thermal ALD of CoSi2 on Si-terminated CoSi2(111) using Co(Me-amd)2 followed by Si2H6, doses: 10 Pa for 2 s then 100 Pa for 10 s, with 5 s purges, Me-amd: N,N'-dimethylacetamidinate
functional: a mean-field microkinetic model on optB88-vdW//rev-vdW-DF2 (worse than guessing on published processes)
remark: this model missed its lab check; growth from the precursor alone may be false; the precursor already loosens a ligand as it lands; the model has no sink for the precursor's carbon, so any that stays limits growth; unlimited, CVD-like growth from an endless supply of gas, with solid C favoured; the amount may depend on the film's assumed reach
net Co gain per ALD cycle at a substrate temperature of 400 °C: 62 atoms/nm²
net Si gain per ALD cycle at a substrate temperature of 400 °C: 120 atoms/nm²

single gas-phase pair of neutral O and Ga atoms, lowest-energy electronic solution found, vs. two non-interacting atoms
functional: scalar-relativistic ωB97M-V
remark: not checked against measurements
V(r = 0.125 Å): 11731.2 eV
V(r = 0.15 Å): 8437.9 eV
V(r = 0.2 Å): 4792.0 eV
V(r = 0.25 Å): 3013.5 eV
V(r = 0.3 Å): 2040.9 eV
V(r = 0.35 Å): 1391.1 eV

gaseous Nb(NMe2)3, name: tris(dimethylamido)niobium
functional: PBE0-D3(BJ)//ωB97X-D3(BJ)
remark: not checked against measurements; a ground state's spin is unsure
adiabatic electron affinity (EA_a): 0.27 eV
first VDE of the corresponding monoanion: 1.11 eV

clean (110) surface of tungsten, TaCl5 adsorbed on a full inhibitor layer of (dimethylamino)trimethylsilane (bound by SiMe3(NMe2) → SiC5H14N* + ½ H2; 2.0 per nm²), 1.48 nm² of surface per supercell
functional: transition-state theory on r²SCAN+rVV10
remark: not checked against measurements; it binds more strongly between the inhibitors; with estimated vibrations
Arrhenius parameter Ea of molecular desorption at 400 °C: 0.78 eV
log₁₀ of the Arrhenius prefactor for desorption of the intact molecule, in s⁻¹, at 400 °C: 17.8
log10 of the rate coefficient for molecular desorption in s⁻¹ at 250 °C: 10.3
log10 of the rate coefficient for molecular desorption in s⁻¹ at 400 °C: 12.0
log10 of the rate coefficient for molecular desorption in s⁻¹ at 550 °C: 13.1

bare Si(100), with buckled dimers (p(2×2)), Si atom (bonded to H and 3 N) of intact adsorbed SiH(NMe2)3, coverage 0.85 per nm²
functional: HSE06 ΔSCF on r²SCAN+rVV10 geometries
remark: its lab check passed, but had no case like this; at best metastable, as a reacted form is lower
Si 2p3/2 binding energy (referenced to the vacuum level of the adsorbate-free surface, calibrated to one measured line): 108.12 eV
silicon 2p3/2 core-electron binding energy shift (ΔCEBE) from the same level in the substrate: 3.83 eV

hydroxylated anatase TiO2(001), with 4.7 terminal OH per nm², C atom (in C9H21O3Ti; bonded to H, O and 2 C; one of 3 alike) of the adsorbed product of the step O-H* + Ti(OiPr)4 → O-Ti(OiPr)3* + iPrOH, coverage 0.78 per nm²
functional: r²SCAN+rVV10
remark: the real surface's full reconstruction is left out; the product may have lower forms
length of the C–H bond: 1.10 Å
length of the C–O bond: 1.44 Å
carbon–carbon bond length: 1.52 Å
height relative to the topmost heavy atom of the surface before adsorption: 1.8 Å

dangling bond of Si3≡Si• type near the Si(001)/SiO2 interface, 0.7 Å into the Si from interface 2, total charge +1, reaction: Si-H + H in a bond of the channel → bare Si + H2
functional: HSE06
remark: one path at one site in one model; an end point may not be fully relaxed; the reactants have a lower arrangement; this method missed its lab check
IS energy vs. isolated DB⁰ + H2(g) + h⁺ at the Si VBM: -0.25 eV

a-Si3N4 surface bearing 4.3 NH2 groups and 4.3 NH groups per nm², reaction N-H* + SiMe2(nBu)(NMe2) → N-SiMe2(nBu)* + HNMe2 (SiMe2(nBu)(NMe2) = butyl(dimethylamino)dimethylsilane), 2.33 nm² of surface per supercell
functional: optB88-vdW//r²SCAN+rVV10
remark: not checked against measurements; its edge-sharing tetrahedra may be unusually reactive; one patch of a glass that a learned potential made; the slab has a lower form
E(adsorbed products) − E(separated reactants): -1.24 eV
ΔEr for non-interacting reactants going to non-interacting products: -0.73 eV
desorption energy of the gaseous by-product: 0.52 eV

clean (110) surface of molybdenum, diethyl sulfide adsorbed, 1.12 nm² of surface per supercell
functional: RPBE//r²SCAN+rVV10
remark: not checked against measurements
E_ads of the molecule (negative = bound): -0.97 eV

tetragonal P42/nmc Hf0.5Zr0.5O2 with Ti substituting 6.25% of the cations, film constrained in plane to the (001) net of the polar phase, biaxially strained by -2%, own lowest-energy orientation, alloy modeled by one Hf15Zr15Ti2O64 SQS
functional: r2SCAN
remark: not checked against measurements; the tetragonal cell is distorted, and is tetragonal only on average
one third of the trace of the optical dielectric tensor: 4.97

intermetallic NiAl [Pm-3m], (111) surface, outer planes as cut: Al/Ni/Al/Ni at depths of 0.0/0.8/1.7/2.5 Å
functional: r²SCAN+rVV10//rev-vdW-DF2
remark: not checked against measurements
work function: 4.45 eV
expt.: NiAl (Pm-3m): work function = 4.8 eV (single crystal, (110) face)

bare Ru(0001), reaction Ru(EtCp)(NC4H4) → Ru(EtCp)* + NC4H4* (Ru(EtCp)(NC4H4) = (ethylcyclopentadienyl)(pyrrolyl)ruthenium) at a full inhibitor layer of bis(dimethylamino)dimethylsilane (bound by SiMe2(NMe2)2 → SiC6H17N2* + ½ H2; 1.9 per nm²), less one molecule per cell,, 1.57 nm² cell
functional: optB88-vdW//r²SCAN+rVV10
remark: not checked against measurements
E(adsorbed products) − E(separated reactants): -2.48 eV

gas-phase dissociation IrCp(OH2)⁺ → Ir(OH2) + Cp⁺
functional: ωB97M-V//ωB97X-D3(BJ)
remark: not checked against measurements; includes a large, rough spin-orbit shift; a ground state's spin is unsure
ΔE_diss(0 K): 6.07 eV

titanium aluminum nitride (TiAlN2) [I4_1/amd], H_i, most stable site, H next to 2 Ti and 4 N and 2 Al
functional: r2SCAN
H Bader charge: -0.34 e
hydrogen atomic volume V from Bader partitioning: 2.9 Å^3

single gas-phase pair of neutral Be and Hg atoms, lowest state found, head-on (180° c.m. scattering), c.m. energies
functional: scalar-relativistic MP2
remark: not checked against measurements
r_min(E = 1 eV): 1.979 Å
r_min(E = 3 eV): 1.711 Å
r_min(E = 10 eV): 1.399 Å
r_min(E = 30 eV): 1.114 Å
r_min(E = 100 eV): 0.838 Å
r_min(E = 300 eV): 0.608 Å

single gas-phase pair of neutral Si and Cs atoms, lowest state found, head-on (180° c.m. scattering), c.m. energies
functional: scalar-relativistic MP2
remark: not checked against measurements
r_min(E = 1 eV): 2.311 Å
r_min(E = 3 eV): 2.063 Å
r_min(E = 10 eV): 1.755 Å
r_min(E = 30 eV): 1.462 Å
r_min(E = 100 eV): 1.123 Å
r_min(E = 300 eV): 0.822 Å